Relaxed structures from a DFT study of 2H-WSe2 (P63/mmc) with S on 2.08% of the Se sites (6.7×10²⁰ cm⁻³); bulk layered crystal, periodic array of neutral dopants, at the undoped r2SCAN+rVV10 lattice

They can include metastable forms, forms that only their symmetry keeps from distorting, and reference structures, such as a clean host or a free molecule. Many lattices were held, and may come from another functional.

A doped cell (1 S, 47 Se and 24 W atoms), relaxed in r2SCAN+rVV10 on the undoped crystal's lattice:
72
Lattice="-9.9001 -5.7158 0 -9.9001 5.7158 0 0 0 -13.1509" pbc="T T T"
Se -13.2 -1.91 -11.526
Se -9.9 -1.91 -11.526
Se -6.6 -1.909 -11.526
Se -18.15 0.949 -11.526
Se -14.85 0.949 -11.526
Se -11.55 0.949 -11.526
Se -8.25 0.949 -11.526
Se -4.95 0.948 -11.526
Se -1.65 0.949 -11.526
Se -13.201 3.806 -11.527
Se -9.899 3.806 -11.527
Se -6.6 3.807 -11.526
W -9.9 -3.815 -9.857
W -14.85 -0.957 -9.858
W -11.55 -0.957 -9.858
W -8.25 -0.957 -9.858
W -4.949 -0.957 -9.857
W -16.5 1.901 -9.858
W -13.2 1.902 -9.857
W -9.9 1.902 -9.857
W -6.6 1.901 -9.858
W -3.299 1.9 -9.857
W -11.55 4.759 -9.859
W -8.251 4.759 -9.857
Se -13.2 -1.91 -8.189
Se -9.9 -1.91 -8.189
Se -6.6 -1.91 -8.189
Se -18.15 0.948 -8.189
Se -14.85 0.949 -8.189
Se -11.55 0.949 -8.189
Se -8.25 0.949 -8.189
Se -4.95 0.948 -8.189
Se -1.65 0.945 -8.188
Se -13.197 3.808 -8.188
Se -9.903 3.808 -8.188
Se -6.6 3.806 -8.189
Se -9.907 -3.824 -4.956
Se -6.597 -3.81 -4.961
Se -14.846 -0.951 -4.961
Se -11.546 -0.951 -4.961
Se -8.246 -0.952 -4.961
Se -4.928 -0.952 -4.956
Se -13.188 1.923 -4.956
Se -9.904 1.923 -4.955
Se -6.596 1.906 -4.961
Se -3.287 1.891 -4.955
Se -8.264 4.763 -4.956
S -1.647 -0.951 -4.791
W -8.248 -4.762 -3.289
W -16.5 -1.904 -3.294
W -13.194 -1.907 -3.294
W -9.898 -1.908 -3.294
W -6.593 -1.904 -3.293
W -3.273 -1.891 -3.279
W -1.647 0.927 -3.278
W -14.844 0.957 -3.294
W -11.547 0.955 -3.289
W -8.248 0.956 -3.294
W -4.945 0.953 -3.289
W -9.919 3.826 -3.279
Se -13.196 -3.81 -1.621
Se -9.897 -3.81 -1.621
Se -6.594 -3.808 -1.624
Se -18.147 -0.951 -1.621
Se -14.846 -0.951 -1.627
Se -11.546 -0.954 -1.624
Se -8.247 -0.951 -1.627
Se -4.945 -0.951 -1.621
Se -1.647 -0.951 -1.576
Se -13.196 1.907 -1.621
Se -9.897 1.907 -1.622
Se -6.599 1.908 -1.624
